First-principles data

## Tl2WO4 in P-3m1
HSE06 results
computed band gap Eg: 4.0 eV

## NbCuCs2Te4 in Fddd
r²SCANh results
computed band gap Eg: 1.5 eV

## CuK3Te2 in R-3c
r²SCAN+rVV10 results
computed band gap Eg: 2.3 eV

## YO4N in C2/m
HSE06+D3 results
computed band gap Eg: 5.2 eV

## Ba4TiBi4 in P-421c
HSE06 results
computed band gap Eg: 1.4 eV

## Sn7PdSr16O32 in P2/m
r²SCANh results
computed band gap Eg: 3.3 eV

## MnCsSe2 in C2/c
r²SCAN+rVV10 results
computed band gap Eg: 0.5 eV

## AlAs in P6_3
HSE06 results
computed band gap Eg: 2.4 eV
experiment: AlAs (cubic, F-43m): band gap = 2.16 eV (indirect)

## BiNiLi in F-43m
r²SCAN+rVV10 results
computed band gap Eg: 0.0 eV

## VAuO4 in P2_1/m
HSE06 results
computed band gap Eg: 2.4 eV

## YGaN2 in Pna21
HSEsol results
computed band gap Eg: 3.6 eV

## Cu4S3 in P6_3/m
r2SCAN results
computed band gap Eg: 0.0 eV

## ZnP2O6 in C2/c
DD-r²SCANH with spin-orbit coupling results
computed band gap Eg: 9.3 eV

## Al2GaCoO6 in Cm
HSE06 results
computed band gap Eg: 4.1 eV

## GaSBr in R3m
HSE06+D3 results
computed band gap Eg: 2.6 eV

## ordered Cd0.2Zn0.8S in I-4
HSE06 results
computed band gap Eg: 3.1 eV
experiment: Cd0.2Zn0.8S (alloy, F-43m): band gap = 3.25 eV (film, 190 nm, optical absorption)

## IrSrSi4 in Pmma
PBEsol results
computed band gap Eg: 0.0 eV

## defect chalcopyrite Ga2HgS4
DD-r²SCANH with spin-orbit coupling results
computed band gap Eg: 3.0 eV
experiment: band gap = 2.84 eV

## Mn2Nd2Ca2O9 in P321
HSE06 results
remark: 4f levels left out
computed band gap Eg: 4.0 eV

## Lu2O2Te in I4/mmm
r2SCAN results
computed band gap Eg: 1.0 eV

## ZrAgRbSeS2 in Cmcm
r2SCAN results
computed band gap Eg: 0.8 eV

## SiC in P6_3mc
HSE06+D3 results
computed band gap Eg: 3.3 eV
experiment: SiC (α (wurtzite), P63mc): band gap = 3.3 eV (indirect)

## Ta2O5 in I4_1/amd
HSE06 results
computed band gap Eg: 3.8 eV
experiment: Ta2O5 (phase not stated): band gap = 4.2 eV (300 K)

## LiZn2O2(OH) in Cmc21
HSE06 results
computed band gap Eg: 3.4 eV

## Ga2Cu2Li4Cs4Se5S3 in C2
r2SCAN results
computed band gap Eg: 2.3 eV

## Sn3CaTe4 in I-43m
HSE06 results
computed band gap Eg: 1.1 eV

## BiBaO3 in P2_1/c
HSE06 results
computed band gap Eg: 1.0 eV

## CaF2 in Pnma
HSE06 results
computed band gap Eg: 10.1 eV
experiment: CaF2 (Fm-3m): band gap = 12.0 eV (approximate value)

## Al5Mg3BiTe9 in P1
HSE06 results
computed band gap Eg: 2.3 eV

## Rb2GdScO4 in P2/c
HSE06 results
computed band gap Eg: 4.8 eV

## Zr3SnO8 in P-43m
HSE06 results
computed band gap Eg: 5.8 eV

## CuMgZn10S11Cl in Pmc21
HSE06 results
computed band gap Eg: 2.5 eV